Computed values

Ga3PAsSb (P3m1), (11-20) surface, 4.0 Å film / PBE / valence band maximum below the vacuum level: 5.08 eV
GeSiN2O (Cm) / PBEsol (remark: doubtful: it includes the strain energy of another functional's geometry) / enthalpy of formation: -1.16 eV per atom
TaTe4 (P4/mcc, No. 124) / PBEsol / cell volume per atom: 28.5 Å³/atom [observed: TaTe4 (P4cc): volume 28.89 Å³/atom (diffraction)]
(001)-oriented fcc In surface, 21.1 Å film / LDA / work function Φ: 4.28 eV [observed: In (phase not stated): work function 4.12 eV (polycrystal or average over low-index faces)]
(100)-oriented LiCuBr2 surface (Pmn2_1, No. 31), 6.0 Å film / LDA (remark: doubtful: it includes the strain energy of another functional's geometry) / γ_surf: 0.25 J/m^2
Sc2InN3 (I4/mmm, No. 139) / PBE / a: 3.236 Å / c-axis lattice parameter: 13.83 Å / ρ: 5.657 g/cm3 / average nearest-neighbor distance ⟨dNN⟩: 2.238 Å / shortest interatomic contact: 2.213 Å
Ni6AlSb (Pmm2, No. 25) / PBEsol / cell volume per atom: 11.7 Å³/atom
GaAl5AsP5 (Pmm2) / r2SCAN (remark: doubtful: it includes the strain energy of another functional's geometry) / enthalpy of mixing ΔH_mix from the Pmm2 end members GaAl5As6 and GaAl5P6: 4.749 meV/atom
Co3Ir (Pm-3m, No. 221) / PBE / cell volume per atom: 11.9 Å³/atom
Fe3Pt, (111) surface slab, about 9 Å thick / PBEsol / magnetic moment per atom: 2.22 Bohr magnetons per atom
(110)-oriented B3 AlAs surface, 16.1 Å film / revPBE+D3(BJ) / E_vac − E_CBM: 4.30 eV [observed: AlAs (F-43m): electron affinity 3.5 eV (approximate value)]
(010)-oriented YScInN3 surface (Imm2, No. 44), 9.4 Å film / SevenNet-l3i5 (machine-learned potential) / γ_surf: 0.80 J/m^2
(001)-oriented Ta2NbSi6 surface (C222, No. 21), 13.2 Å film / rev-vdW-DF2 (remark: doubtful: it includes the strain energy of another functional's geometry) / γ_surf: 2.70 J/m^2
GaAlN2 (Pmc2_1, No. 26), neutral Ga vacancy (VGa), 32-atom cell, from the pure elements / PBE / E_form: 7.06 eV
(110)-oriented LiPd2Sb surface (Fm-3m, No. 225), 6.8 Å film / r2SCAN (remark: doubtful: it includes the strain energy of another functional's geometry) / γ_surf: 0.81 J/m^2
Ga5PAs4 (R3m), (11-20) surface, 7.9 Å film / revTPSS / valence band maximum below the vacuum level: 5.04 eV